DFT results

With r2SCAN+rVV10, we obtain for rubidium indium sulfide (RbInS2) in I-42d, #122 a mass per unit volume of 3.73 g/cm3, an E_compound − E_competing phases of 49 meV/atom and a cohesive energy of 3.54 eV per atom. Calculations on potassium thallium fluoride (KTlF4) in P4/mmm, #123 with DFT-r2SCAN yield an average volume per atom of 15.1 A^3/atom. Calculations on MnSnF6 in Fm-3m with r2SCAN+U yield a frozen-geometry energy gain of ferromagnetic over antiparallel order of -7.5 meV per magnetic atom, a change in ferromagnetic stabilization energy per 1% increase in volume of 0.48 meV per magnetic atom, a (V_↑↑ − V_↑↓)/V_↑↓ of 0.07 %, a FM/AFM ratio of local magnetic moment magnitudes of 1.00, a −Δ(EFM − E_AFM)/(EFM − E_AFM) for a 1% volume increase of 6.4 % and an AFM stabilization energy relative to FM order at identical geometry of 7 meV per magnetic atom. With diffusion Monte Carlo on cohesion (with LDA's fixed nodes), we obtain for potassium tellurite in P-3, #147 a diffusion Monte Carlo cohesive energy of 3.62 eV per atom. Calculations on cesium manganese iron telluride (CsMnFeTe3) in Imm2, #44 with r2SCAN+rVV10 yield a net magnetic moment μ of 0.00 Bohr magnetons per atom. Calculations on sodium copper zinc sulfide (NaCuZnS2) in P2/m, #10 with DFT-r2SCAN yield an average volume per atom of 17.8 A^3/atom. With r2SCAN+U, we obtain for NiMo2O7 in R-3 (remark: the magnetic order is undecided) a magnetic energy difference ΔE = E_other − EFM (lowest-energy other order) of 0.0 meV per magnetic atom. Calculations on C2NCl3 in P21/m, #11 with r2SCAN+D4 yield a net magnetic moment μ of 0.00 Bohr magnetons per atom. With DFT-r2SCAN, we obtain for lanthanum nickel antimonide (La2NiSb2) in P63/mmc, #194 a bulk elastic modulus of 72 GPa. Experiment gives TiCu (P4/nmm) a formation enthalpy of -22.25 kJ/mol (calorimetry). Calculations on γ-TiCu in P4/nmm with DFT-PBE yield a ΔHf of -0.15 eV per atom. Calculations on YNi2Al3 intermetallic in P6/mmm, #191 with DFT-r2SCAN yield an average volume per atom of 15.7 A^3/atom. With a learned potential, which relaxed it where DFT didn't, we obtain for lanthanum aluminum iridium oxide (LaAlIrO6) in Cm, #8 a MLFF-relaxed volume of 11.83 A^3/atom, a MLFF formation energy at the MLFF-optimized geometry of -2.175 eV per atom and an energy relative to competing phases after MLIP-only relaxation of 214 meV/atom. Calculations on cobalt iron gallium oxide (Co4Fe5Ga3O16) in Pm, #6 with r2SCAN+U yield a maximum atomic magnetic moment μ_max of 3.99 μ_B, a saturation magnetisation μ_0M_s of 1.22 T and a magnetic energy difference ΔE = E_other − EFM (lowest-energy other order) of -32 meV per magnetic atom. With r2SCAN+rVV10, we obtain for Cs4TaSbCl12 in P4/mmm, #123 a mass per unit volume of 3.79 g/cm3, an E_compound − E_competing phases of -10 meV/atom and a cohesive energy of 3.59 eV per atom. Calculations on Cs2SnTeS2 in C2/m, #12 with r2SCAN+rVV10 yield a net magnetic moment μ of 0.00 Bohr magnetons per atom. With vdW-DF2, we obtain for (H3PO)(PI3) in P1, #1 a ΔHf of -0.33 eV per atom. With r2SCAN+rVV10, we obtain for beryllium hafnium nitride (BeHfN2) in I-42d, #122 a mass per unit volume of 9.03 g/cm3 and a cohesive energy of 6.34 eV per atom. Calculations on ScMn6Ga2Sn4 intermetallic in P6/mmm, #191 with DFT-r2SCAN (remark: the magnetic order is undecided) yield a net magnetic moment μ of 1.60 Bohr magnetons per atom. With DFT-r2SCAN, we obtain for SrBeF4 in I41/amd a ΔHf of -3.90 eV per atom. Calculations on AcAu2 intermetallic in I41/amd, #141 with DFT-PBEsol yield a net magnetic moment μ of 0.00 Bohr magnetons per atom. When NaCl (Fm-3m) is measured, the formation enthalpy is -411 kJ/mol (298 K, thermochemical table). With DFT-PBE, we obtain for table salt in P63/mmc, #194 a ΔHf of -1.82 eV per atom. Calculations on sodium lanthanum selenide (NaLaSe2) in R-3m, #166 with DFT-HSE06 yield a calculated smallest direct band-gap energy Eg,dir of 3.41 eV. Calculations on radium iron oxide (RaFeO3) in P63mc, #186 with r2SCAN+U yield a mass per unit volume of 7.96 g/cm3 and an E_compound − E_competing phases of 29 meV/atom. With DFT-HSE06, we obtain for strontium platinum oxide (SrPtO3) in P63/mmc, #194 a net magnetic moment μ of 0.00 Bohr magnetons per atom. With DFT-HSE06, we obtain for cubic sodium selenoantimonate a calculated smallest direct band-gap energy Eg,dir of 1.99 eV. Calculations on strontium platinum silicide (SrPtSi) in P213, #198 with DFT-r2SCAN yield an elastic shear modulus of 30 GPa and a Young's modulus of 81 GPa. Calculations on cerium iron boride (CeFe4B4) in P42/n, #86 with DFT-PBE yield a net magnetic moment μ of 0.00 Bohr magnetons per atom. With DFT-HSE06, we obtain for barium iron oxide (Ba3Fe2O7) in Cmcm, #63 a net magnetic moment μ of 0.00 Bohr magnetons per atom. In experiments on NpOs2 (Fd-3m), the saturation moment per atom is 0.1467 μB (bulk magnetization). With DFT-PBE, we obtain for NpOs2 in Fd-3m a net magnetic moment μ of 0.00 Bohr magnetons per atom. Calculations on barium niobium oxide (Ba2Nb3O9) in P4/mmm, #123 with DFT-r2SCAN yield a ΔHf of -3.10 eV per atom. Calculations on niobium sulfide (Nb2S) in P4/nmm, #129 with r2SCAN+rVV10 yield a mass per unit volume of 7.03 g/cm3, a cohesive energy of 6.33 eV per atom and a D(EF) of 0.677 per eV per atom. With DFT-r2SCAN, we obtain for Nb2Co3Ga2 intermetallic in R3m, #160 a maximum atomic magnetic moment μ_max of 1.36 μ_B, a saturation magnetisation μ_0M_s of 0.00 T, a Fermi-level spin polarization magnitude of 0.0 % and a magnetic energy difference ΔE = E_other − EFM (lowest-energy other order) of -17 meV per magnetic atom.